With WC, we obtain for tetragonal PdPtHf4 (P4/mmm, no. 123) a DOS within ~0.2 eV of EF of 0.555 states/eV per atom. Calculations on HfAlNbN3 (P3m1) with r2SCAN meta-GGA yield a cell volume per atom of 10.4 Å³ per atom. Calculations on RhCo7 (Fm-3m) (+4.5% biaxial strain in the (001) plane) with GGA-PBEsol yield a mass per unit volume of 9.520 g cm⁻³, an average nearest-neighbor distance of 2.478 Å, a shortest Rh–neighbor distance in the first coordination shell of 2.478 Å, a maximum distance from Rh to its first-shell neighbors of 2.602 Å and a perpendicular strain ε⊥ along the (001) normal of -5.767 %. Calculations on cubic Ni4RhTa (F-43m, no. 216) with HSE06 hybrid DFT yield a Poisson's ratio from the Hill-averaged bulk and shear moduli of 0.309, a longitudinal sound velocity vl (polycrystalline) of 5.793 km/s, a transverse acoustic velocity vT in polycrystalline form of 3.045 km/s and an elastic Debye temperature θD of 444.7 K. Calculations on monoclinic CdClI (P21/m, no. 11) (+1.2% strain applied along the [001] axis) with DFT-LDA yield a theoretical band gap of 2.09 eV. Calculations on HfNbSi2C4 (P3m1) with PET-OMat-S (machine-learned potential) yield a Voigt–Reuss–Hill shear modulus of 59.06 GPa, a VRH Young's modulus of 159.2 GPa, a stiffness matrix element C11 of 297.2 GPa, a stiffness matrix element C12 of 99.21 GPa, a stiffness matrix element C13 of 108.2 GPa and a stiffness matrix element C33 of 350.5 GPa. Calculations on tetragonal Al4Pd3AgNa2 (P-4m2, no. 115) with r2SCAN meta-GGA yield a DOS within ~0.2 eV of EF of 0.361 states/eV per atom. Calculations on HfSn2PtTe8 (P2/m) with DFT-LDA yield a DOS within ~0.4 eV of EF of 0.466 states/eV per atom. Calculations on tetragonal ordered Cs0.5Na0.5Br (P4/nmm, no. 129) with optB88-vdW yield a theoretical band gap of 3.87 eV. With HSE06 hybrid DFT, we obtain for monoclinic ordered ZnSiAs1.5P0.5 (C2, no. 5) a theoretical lowest direct bandgap of 1.814 eV. Calculations on monoclinic SnAl2ZnN4 (Pm, no. 6) with GGA-PBEsol yield a me* of 0.17 m₀. Calculations on SrAgTeBr (P4/nmm) with PBEsol+D3(BJ) yield a formation enthalpy of -1.41 eV/atom. With HSE06 hybrid DFT, we obtain for tetragonal CoCaSb2 (P4/nmm, no. 129) (6 GPa) a magnetic moment per atom of 0.45 μB per atom. Calculations on tetragonal Ga2NbTa2 (P4/mbm, no. 127) with BLYP (remark: doubtful: it includes the strain energy of another functional's geometry) yield a formation enthalpy of -0.11 eV/atom. Calculations on monoclinic NbTa2SbO10 (Pm, no. 6) (+4.5% biaxial (010) strain at constant perpendicular cell length) with GGA-PBEsol yield an average nearest-neighbor distance of 1.881 Å, a shortest Nb–neighbor distance in the first coordination shell of 1.807 Å and a maximum distance from Nb to its first-shell neighbors of 2.153 Å. Calculations on cubic ordered Ta0.75Nb0.25Co2Ga (Pm-3m, no. 221) (FM ordering) with GGA-PBEsol yield a DOS within ~0.4 eV of EF of 0.553 states/eV per atom, a spin polarization P close to the Fermi level of -3.71 % and a largest local magnetic moment (spin contribution) of 0.962 μ_B. With LDA (VWN), we obtain for tetragonal Al2AuLiSe4 (I-42m, no. 121) (remark: doubtful) a hole conductivity effective mass (directional harmonic mean) of 0.829 m₀. Calculations on orthorhombic Bi2TeO6 (Cmce, no. 64) (6 GPa) with r2SCAN meta-GGA yield a unit-cell parameter a of 5.324 Å, a b-axis length of 16.17 Å, a unit-cell parameter c of 5.353 Å, a mass per unit volume of 9.243 g cm⁻³, an average nearest-neighbor distance of 2.049 Å and a shortest Te–neighbor distance in the first coordination shell of 1.858 Å. With vdW-DF-C09, we obtain for Mg4Sc5Ni (P4/mmm) (+1% uniaxial strain along [001]) a DOS within ~0.2 eV of EF of 1.006 states/eV per atom, a strain energy Es of 0.289 meV/atom and a stress along the uniaxial loading direction (positive for tension) of 0.396 GPa. Calculations on beta-NaFeO2-type magnesium silicon nitride (4 GPa) with GGA-PBEsol yield a hole conductivity effective mass (directional harmonic mean) of 1.399 m₀ and a median energy of optical transitions of 8.895 eV. Calculations on monoclinic C12H8AgN5O3 (C2, no. 5) (4 GPa) with r²SCAN+D3(BJ) yield a cell volume per atom of 9.1 Å³ per atom. Experiment gives C12H8AgN5O3 (C2) at ambient pressure a volume of 11.46 Å³/atom (293 K, diffraction). Calculations on tetragonal Zn3Ni2W (P4/mmm, no. 123) with HISS yield a DOS within ~0.2 eV of EF of 0.303 states/eV per atom. Calculations on cubic SnAuRhTi (F-43m, no. 216) with LAK yield a theoretical band gap of 0.00 eV. Calculations on triclinic C18H12Br4 (P-1, no. 2) ((001) biaxial strain, ε = +1.2%) with rVV10 yield a cell volume per atom of 12.7 Å³ per atom. With HSE06 hybrid DFT, we obtain for cubic Li3PO4 (lithium orthophosphate) (P-43m, no. 215) a theoretical lowest direct bandgap of 8.366 eV and a median energy of optical transitions of 15.45 eV. Experimentally, Li3PO4 (Pnma) has an optical gap of 8.37 eV (single crystal, 78 K, optical absorption edge at K = 100 cm-1). Calculations on C6H8N2O2 (P21/c) (+1.2% biaxial strain in the (001) plane) with rVV10 yield a hole conductivity effective mass (directional harmonic mean) of 2.918 m₀, a strain energy Es of 0.188 meV/atom and a mean biaxial stress (tension positive) of 0.306 GPa. Calculations on Cu7AgIn (Imm2) with r2SCAN meta-GGA yield a mass per unit volume of 9.310 g cm⁻³, an average nearest-neighbor distance of 2.550 Å, a unit-cell parameter a of 3.636 Å, a b-axis length of 8.091 Å, a unit-cell parameter c of 8.093 Å and an average Ag-site bond length (12 nearest neighbors) of 2.686 Å. With HSE06 hybrid DFT, we obtain for rhombohedral Al3CoNb2 (R-3m, no. 166) a theoretical band gap of 0.00 eV. Calculations on tetragonal Sn2CrO6 (P42/mnm, no. 136) (-1.6% strain applied along the [110] axis) with DFT-LDA yield a DOS within ~0.4 eV of EF of 0.253 states/eV per atom, a spin polarization P close to the Fermi level of 99.53 % and a largest local magnetic moment (spin contribution) of 1.934 μ_B. With HSE06 hybrid DFT, we obtain for monoclinic GdC2 (gadolinium dicarbide) (C2/c, no. 15) a cell volume per atom of 14.6 Å³ per atom. With rev-vdW-DF2, we obtain for a 2D sheet of ordered SnSe0.5Te0.5 (cell parameters taken from Ge2SeTe) an average nearest-neighbor distance of 2.878 Å, a vertical distance between the top and bottom atoms of 9.221 Å and an average distance from the Sn site to the atoms in its nearest-neighbour shell of 2.919 Å. With GGA-PBEsol, we obtain for rhombohedral CoLa2CaSrTe2O12 (R3, no. 146) a cell volume per atom of 12.7 Å³ per atom.